Formula	Space group	Case	experiment	Functional	Remark	Average volume per atom [Å3/atom]
indium(I) sulfide	Cmcm	-1.5% biaxial strain in the (001) plane	-	PBEsol	-	23.3
niobium disilicide	Cmcm	-	NbSi2 (P6222): volume = 14.60 Å³/atom (diffraction)	MACE-MPA-0 (machine-learned potential)	-	14.9
NaGeO6I	P312	-3% biaxial strain in the (0001) plane	-	PBEsol	-	12.2
tetragonal rutile tin dioxide	-	+1.5% biaxial strain in the (100) plane	unstrained SnO2 (P42/mnm): volume = 11.92 Å³/atom (diffraction)	PET-OMat-S+D3(BJ) (machine-learned potential)	-	12.5
La2Ge2S	R-3m	-	-	r²SCAN	-	24.8
tetragonal KN3	I4/mcm	-3% uniaxial strain along [100]	unstrained KN3 (I4/mcm): volume = 16.62 Å³/atom (diffraction)	MS1	-	16.8
In2Ga2As3Sb	P3m1	+1.6% uniaxial strain along [1-100]	-	SG4	-	27.0
CdTaHf	P4/nmm	-	-	MACE-MPA-0 (machine-learned potential)	doubtful: it relaxed to a cell whose proportions differ from the given one's by over 8%	20.8
Sn2Pb3SeTe4	R3m	-	-	rVV10	-	33.9
Cd2HgSeTe2	C2	-	-	PET-OMAD-S (machine-learned potential)	-	28.2
magnesium metastannate	P21/m	+3% biaxial strain in the (001) plane	-	rVV10	-	14.7
SnYAs2	P4/mmm	-	-	PBEsol	-	24.0
SnHgAs2	I-42d	-	-	r²SCAN+rVV10	-	28.2
InAu2Ba	R-3m	-	-	HSE06	-	28.2
GaIr3Gd2	R-3m	-	-	SevenNet-l3i5 (machine-learned potential)	-	18.4
Ga4Re3MnSi4	I4mm	-	-	SOGGA11	-	14.1
ZnGa2In	Pmmm	-	-	r²SCAN	-	19.3
Hg2ZnSe2Te	I-4m2	-	-	HSE06	-	29.0
ZrMgN2	R-3m	at 15 GPa	-	r²SCAN	-	10.7
GaZnTaGe	I-4m2	-	-	PBEsol	-	15.3
PSe2S3F	P1	-	-	LDA	doubtful: it relaxed to a cell whose proportions differ from the given one's by over 8%	21.1
GaAgY2	Amm2	-	-	HSE06	-	24.4
3C-silicon carbide	F-43m	+0.5% biaxial strain in the (110) plane	unstrained SiC (F-43m): volume = 10.35 Å³/atom (diffraction)	AM05	-	10.4
cubic tin(II) telluride	-	-2.25% uniaxial strain along [001]	unstrained SnTe (Fm-3m): volume = 31.45 Å³/atom (diffraction)	vdW-DF3-opt1	-	30.9
In7N3As3Sb	Imm2	-1.6% uniaxial strain along [001]	-	HSE06	-	22.7
GaCuPdIr	F-43m	at 2.5 GPa	-	MS2	-	13.2
CoRhBaP2	I-4m2	-	-	HSE06	-	18.3
Ni2PtFe3	P3m1	-	-	PBEsol	-	11.9
Ag2AsOF5	Imm2	-	-	HSE06	-	17.9
AlFe6Ge	P4/mmm	-	-	BEEF-vdW	-	12.2
NiPtRu2	Cmmm	+1.6% biaxial strain in the (100) plane	-	vdW-DF3-opt2	-	13.6
CrGeF6	R-3	-	-	r²SCAN	-	12.6